Calculated properties

Within PBE+D3(BJ), trigonal vanadium tin selenide (VSnSe4) in P3m1, no. 156 is found to have a net magnetic moment of 0.2 μB/atom.
Within mBJ, hexagonal CO2 (carbon dioxide) in P6_3/mmc, no. 194 is found to have a mean electron effective mass of 0.53 m_e.
niggliite (PtSn) was studied in rev-vdW-DF2, where its volume equals 21 Å³/atom. In the lab, it shows a volume of 19.81 Å³/atom (diffraction).
Within optB88-vdW, hcp elemental ruthenium in P6_3/mmc, no. 194 (+1% biaxial strain in the (0001) plane, other dimensions held) is found to have a density of states within about 0.2 eV of the Fermi level of 0.849 states/eV per atom, a mean Fermi velocity of 6.564 10⁵ m/s, an energy relative to the unstrained cell of 6.258 meV/atom and a mean in-plane stress, positive in tension of 6.839 GPa.
27R-carborundum in R3m, no. 160 was studied in HSE06+D4, where its computed band gap equals 2.9 eV. Measurements on SiC (8-layer polytype, P63mc) find a band gap of 2.8 eV (optical).
monoclinic ScTaO4 (scandium orthotantalate) in P2_1, no. 4 (on the lattice of YTaO4) was studied in GGA-PBEsol, where its shear modulus (Hill average) equals 71.89 GPa, its Young's modulus (Hill average) equals 180.7 GPa, its Poisson's ratio (Hill average) equals 0.257, its longitudinal speed of sound in a polycrystal equals 5.665 km/s and its transverse speed of sound in a polycrystal equals 3.239 km/s.
Within GGA-PBEsol, SnGe in I-4m2 (+1% uniaxial strain along [110]) is found to have a mean transverse strain of -0.232 %.
Ta2Nb2WC5 in R-3m (+2% biaxial strain in the (0001) plane) was studied in GGA-PBEsol, where its strain normal to the (0001) plane equals -1.544 %.
cubic SrSnO3 in Pm-3m (-2% uniaxial strain along [001]) was studied in PET-MAD-S 1.6+D3(BJ) (machine-learned potential), where its volume equals 13 Å³/atom. Experimentally, unstrained SrSnO3 (Pnma) has a volume of 13.13 Å³/atom (diffraction).
tetragonal hafnium iron tin carbide (Hf2Fe4SnC) in P4/mmm, no. 123 was studied in GGA-PBE, where its volume equals 13 Å³/atom.
rhombohedral cadmium tin fluoride (CdSnF6) in R-3, no. 148 (+4.5% biaxial strain in the (0001) plane, other dimensions held) was studied in GGA-PBE, where its mean distance to the nearest neighbour equals 2.034 Å, its shortest distance from Cd to its first shell of neighbours equals 2.263 Å and its longest distance from Cd to its first shell of neighbours equals 2.263 Å.
In6GaSb7 in R3m (+0.8% biaxial strain in the (0001) plane) was studied in r²SCAN (remark: doubtful), where its density of states within about 0.4 eV of the Fermi level equals 0.035 states/eV per atom.
orthorhombic intermetallic CaSn in Cmcm, no. 63 was studied in SCAN (remark: doubtful), where its mean Fermi velocity equals 4.103 10⁵ m/s.
Within PBEsol+D3, tetragonal ordered Sn0.2Si0.8C in I-4m2, no. 119 (+5.4% shear strain between [100] and [001]) is found to have an energy relative to the unstrained cell of 20.08 meV/atom and a shear stress of 10.43 GPa.
Within GGA-PBE, Mg2Pt2TlHgSi2 in P3m1 (+2.4% biaxial strain in the (0001) plane, other dimensions held) (remark: doubtful) is found to have an energy relative to the unstrained cell of 10.71 meV/atom.
Within MS2, zinc-blende BeSe in F-43m (+2% uniaxial strain along [110]) is found to have a volume of 17 Å³/atom.
tetragonal ordered GaP0.8Sb0.2 in I-4, no. 82 was studied in GFN1-xTB (tight binding), where its bulk modulus equals 67 GPa.
Within r²SCAN, rhombohedral aluminum bismuth iron oxide (AlBiFe2O6) in R3, no. 146 (on the lattice of TiBiFe2O6) is found to have a computed band gap of 1.3 eV.
zinc-blende cadmium monosulfide in F-43m, no. 216 was studied in r²SCAN, where its hole mass (harmonic mean over directions) equals 0.346 m_e. Experiment gives CdS (wurtzite, P63mc) a hole mass of 0.8 m_e.
InGa2Al2N5 in Cm (+2.4% uniaxial strain along [001]) was studied in GGA-PBEsol, where its energy relative to the unstrained cell equals 3.128 meV/atom and its uniaxial stress, positive in tension equals 3.749 GPa.
Within DFT-LDA, antifluorite Mg2Ge in Fm-3m is found to have a bulk modulus of 56 GPa. Measurements on it find a bulk modulus of 54.6 GPa (Voigt average from measured stiffnesses).
Al2NP in R3m (+1% uniaxial strain along [1-100]) was studied in GGA-PBEsol, where its volume equals 15 Å³/atom.
Cs2TlBiF6 in Fm-3m was studied in GGA-PBEsol (remark: doubtful), where its lowest optical phonon at the zone centre (negative if imaginary) equals -60.75 cm⁻¹.
Within GGA-PBEsol, rhombohedral BiAs (bismuth arsenide) in R3m, no. 160 is found to have a lowest optical phonon at the zone centre (negative if imaginary) of 91.24 cm⁻¹.
orthorhombic hafnium tin sulfide (HfSnS4) in I2_12_12_1, no. 24 was studied in r²SCAN, where its density equals 4.800 g/cm³, its mean distance to the nearest neighbour equals 2.486 Å, its lattice constant a equals 7.115 Å, its lattice constant b equals 7.130 Å and its lattice constant c equals 23.21 Å.
Within GGA-PBE, hexagonal manganese nickel phosphide (Mn8Ni6P7) in P-6, no. 174 is found to have a lattice constant a of 9.163 Å and a lattice constant c of 3.425 Å.
Within PBEsol+D3(BJ), hexagonal intermetallic Zn5Ga in P-6m2, no. 187 (-3% uniaxial strain along [1-100]) (remark: doubtful: the k-mesh, or the interpolation on it, may be too coarse) is found to have a density of states within about 0.2 eV of the Fermi level of 0.252 states/eV per atom.
Rh in P63/mmc was studied in GGA-PBE, where its lowest optical phonon at the zone centre (negative if imaginary) equals 89.07 cm⁻¹.
cubic intermetallic Mg2PtGa in F-43m, no. 216 was studied in vdW-DF-cx, where its density of states within about 0.2 eV of the Fermi level equals 0.269 states/eV per atom and its mean Fermi velocity equals 10.03 10⁵ m/s.
Within PET-OMat-S (machine-learned potential), trigonal ordered Ge0.625Si0.375 in P3m1, no. 156 (-2.4% uniaxial strain along [0001]) is found to have a lowest optical phonon at the zone centre (negative if imaginary) of 53.05 cm⁻¹.
A 2D sheet of ordered TiTe1.5S0.5 was studied in SevenNet-0 (machine-learned potential), where its formation energy equals -0.9 eV/atom.
Within GGA-PBEsol, tetragonal AsMg2RbSe in I-4m2, no. 119 (-1.5% biaxial strain in the (001) plane) is found to have a lattice constant a of 4.597 Å, a lattice constant c of 14.70 Å, a density of 3.078 g/cm³, a mean distance to the nearest neighbour of 2.658 Å, a shortest distance from Rb to its first shell of neighbours of 3.251 Å and a longest distance from Rb to its first shell of neighbours of 3.251 Å.